First-principles data

Compound	Symmetry	System	Functional	Remark	Result	experiment
Ga3Al5Sb7As	P1	-	GGA-PBE	-	formation energy -0.2 eV/atom	-
Si3GeO8	P1	neutral O vacancy (site 2 of 8), 24-atom cell	r²SCAN	-	mean outward shift of the defect site's first shell of neighbours -0.190 Å; largest shift of a host atom 0.407 Å	-
SiGe2N4	P21/m	neutral missing germanium atom (VGe) (site 2 of 2), 28-atom cell	PBE+D3(BJ)	-	net spin moment of the cell 4 μB; largest spin moment on one atom 0.333 μB	-
BaHCl	P4/nmm	(100) surface, 11.1 Å film	GGA-PBE	-	ionization potential 4.7 eV	-
Ag4In	P-6m2	neutral missing indium atom (VIn), 40-atom cell, In-rich	MACE-MPA-0 (machine-learned potential)	-	formation energy -0.1 eV	-
fcc platinum	-	neutral interstitial nitrogen atom (N_i), 27-atom cell, from the pure elements	GGA-PBEsol	-	formation energy 2.3 eV	-
K2PdBrCl3	Amm2	-	rSCAN	doubtful: it includes the strain energy of another functional's geometry	energy of mixing from K2PdBr4 and K2PdCl4 in the P4/mmm structure 0.873 meV/atom	-
InC(0001) surface	P63/mmc	12.5 Å film	GGA-PBEsol	-	work function 4.4 eV	-
wurtzite gallium mononitride	-	-	GGA-PBEsol	-	volume 11 Å³/atom	volume = 11.52 Å³/atom (diffraction)
CsKAgBiI4Br2	I-4m2	-	GGA-PBEsol	-	formation energy -1.1 eV/atom	-
ScAlN2	P3m1	oxygen substitutional on nitrogen (ON) (site 2 of 6), 1 in 18	rSCAN	-	net spin moment of the cell 0.937 μB; largest spin moment on one atom 0.080 μB	-
calcium carbodiimide(11-20) surface	R-3m	3.7 Å film	r²SCAN	-	mean distance to the nearest neighbour 1.494 Å; distance between the film's outermost nuclei 1.900 Å; shortest distance between two atoms 1.227 Å	-
C49 hafnium digermanide(001) surface	-	3.7 Å film	LDA	-	mean distance to the nearest neighbour 2.587 Å; distance between the film's outermost nuclei 2.295 Å; shortest distance between two atoms 2.484 Å	-
orthorhombic stannous sulfide	Pnma	two-dimensional crystal, 1 layer	vdW-DF-cx	-	ionization potential 4.5 eV	SnS (Pnma): ionisation energy = 4.71 eV (single crystal, 300 K, XPS)
ScGeBiTe4	R3m	two-dimensional crystal, 1 layer	LDA	-	theoretical band gap 0.9 eV	-
GeSiO4	Pmn21	-	MACE-MPA-0 (machine-learned potential)	-	volume 9 Å³/atom	-
CoNiO4	P2/m	two-dimensional crystal, 3 layers	LDA	-	density of states within about 0.2 eV of the Fermi level 0.542 states/eV per atom; spin polarisation near the Fermi level -65.33 %; largest spin moment on one atom 0.731 μB	-
Al2TeSe	-	neutral selenium-on-tellurium antisite defect (SeTe) in a sheet, 36-atom cell	r²SCAN	doubtful	electron affinity 3.6 eV	-
LaSO(110) surface	Cmce	5.4 Å film	LDA	-	ionization potential 4.0 eV	-
rock-salt muriate of potash	Fm-3m	tellurium substitutional on chlorine (TeCl), 1 in 16	GGA-PBEsol	-	lattice constant a 6.286 Å; mean distance from the doped site to its 6 nearest neighbours 3.313 Å; change in volume per atom 3.074 %	-
lead monosulfide	-	two-dimensional crystal	HSE	doubtful	electron affinity 4.6 eV	-
Hf3S5Se	Cm	two-dimensional crystal, 2 layers	r2SCAN+D3(BJ)	-	electron affinity 5.1 eV	-
disilicon dinitride oxide	-	(010)-oriented slab, about 8 Å thick	HSE06@PBE	-	theoretical smallest direct gap 4.601 eV	-
IrCo2Al(010) surface	Immm	4.1 Å film	GGA-PBE	-	magnetic moment 0.8 μB/atom	-